| compound | symmetry | system | method | formation energy [eV/atom] | expt. |
|---|---|---|---|---|---|
| TlInO2Cl2 | P2_1/m | - | r2SCAN+rVV10 | -1.3 | - |
| Hg2PtCl7 | P-1 | - | r2SCAN+rVV10 | -0.7 | - |
| BeAu2I4 | I4_1/a | - | r2SCAN+rVV10 | -0.3 | - |
| TiCuGe2 | I4/mmm | - | r2SCAN | -0.3 | - |
| δ-TiH2 | Fm-3m | non-spin-polarized | r2SCAN+rVV10 | -0.6 | TiH2 (Fm-3m): formation enthalpy -140 kJ/mol |
| LaIrAs | I41md | - | r2SCAN+rVV10 | -1.2 | - |
| BaBeS2 | P2_1/c | - | r2SCAN+rVV10 | -1.8 | - |
| TlPbErO3 | Pnma | - | PBEsol | -2.0 | - |
| Ca2Ni3O8 | C2/m | - | r2SCAN+U | -1.6 | - |
| Mg2Zr5N8 | Immm | - | r2SCAN | -1.6 | - |
| Zr3PbH5 | P4/nmm | - | r2SCAN | -0.5 | - |
| Cr3TcRu5Ge3 | P3m1 | - | PBEsol | -0.2 | - |
| LaNiAs | P-6m2 | - | PBE | -1.1 | - |
| Ag3NbS4 | P-43m | - | r2SCAN | -0.5 | - |
| TiRh3H | Pm-3m | - | r2SCAN+rVV10 | -0.6 | - |
| BaSc4Ru2Sb | Cmcm | - | PBE | -0.7 | - |